[PBEsol] Ga₃Al₂AsSb₄ (space group #44), uniaxially strained by -0.75% along [010]: volume = 27.4 Å³ per atom
[HSE06] Au₅AgAl (space group #123): theoretical band gap = 0.00 eV
[rVV10] WV₂S₂Se₄ (space group #8): volume = 20.0 Å³ per atom
[PBE0] ScBiO₃ (space group #9): volume = 13.8 Å³ per atom; vs experiment: ScBiO3 (C2): volume = 13.73 Å³/atom (diffraction)
[BEEF-vdW] InAl₂BP₄ (space group #38): volume = 19.8 Å³ per atom
[r2SCAN] BaIn₄Bi₂ (space group #12): bulk modulus = 29 GPa
[WC] Pb2TiSiO6 (space group P4/mmm): hole mass (harmonic mean over directions) = 0.393 m_e
[SOGGA] LiBa₂TiO₆ (space group #225) (remark: doubtful): shear modulus (Hill average) = 30.41 GPa, Young's modulus (Hill average) = 82.13 GPa, elastic constant C11 = 135.4 GPa, elastic constant C12 = 69.45 GPa, elastic constant C44 = 28.82 GPa, Poisson's ratio (Hill average) = 0.350
[PET-OMat-S (machine-learned potential)] ScCuOS (space group P4/nmm): lowest optical phonon at the zone centre (negative if imaginary) = 20.62 cm⁻¹
[HSE06] GaAl₂P₂As (space group #156), ε_biax = +0.75% in the (0001) plane: theoretical band gap = 2.17 eV
[PBEsol] TaCr₂N (space group #65): volume = 11.4 Å³ per atom
[PET-OMat-S (machine-learned potential)] MgZn₃S₂Te₂ (space group #5), uniaxially strained by +0.8% along [100] (remark: without LO-TO splitting): highest zone-center phonon = 332 cm⁻¹
[HSE06+D3(BJ)] PdPbS₄ (space group #12): theoretical smallest direct gap = 1.109 eV
[r2SCAN] Fe₂Co (space group #139), under an applied pressure of 12 GPa: density of states within about 0.2 eV of the Fermi level = 0.380 states/eV per atom, mean Fermi velocity = 5.698 10⁵ m/s, spin polarisation near the Fermi level = -28.32 %, largest spin moment on one atom = 2.872 μB
[PBEsol] Al₆P₂AsSb₃ (space group #156) (remark: doubtful: the gap is so narrow that the bands may be inverted): electron effective mass = 0.23 electron masses
[HSEsol+SOC] W₂TiC₂Si (space group #38): theoretical band gap = 0.00 eV
[LDA] Y₂InN (space group #194): density of states within about 0.2 eV of the Fermi level = 0.605 states/eV per atom
[PBEsol] Cs₂NaLuCl₆ double perovskite: formation energy = -2.17 eV per atom; vs experiment: formation enthalpy = -2390 kJ/mol, or -2.48 eV/atom (ideal cryolite (elpasolite), cubic, single crystal, 298 K, solution calorimetry with thermochemical cycle)
[PBEsol] BaMgO2 (space group P4/nmm): static dielectric constant = 22.0
[PET-OMat-S (machine-learned potential)] Cd₃Zn₄S₇ (space group #160): formation energy = -0.72 eV per atom
[HISS] Zr₃Mg (space group #47): lowest optical phonon at the zone centre (negative if imaginary) = 109.2 cm⁻¹
[AM05] rock salt TiC (space group #225), uniaxially strained by +0.75% along [001]: theoretical band gap = 0.00 eV
[r2SCAN] W₂Ga (space group #140): density of states within about 0.2 eV of the Fermi level = 0.585 states/eV per atom
[PBEsol] L12 CrPt3 (space group Pm-3m), -0.75% biaxial strain in the (001) plane: magnetic moment = 0.65 μB per atom; vs experiment: unstrained CrPt3 (Cu3Au type, Pm-3m): saturation moment per atom = 0.545 μB (0 K, ordered state)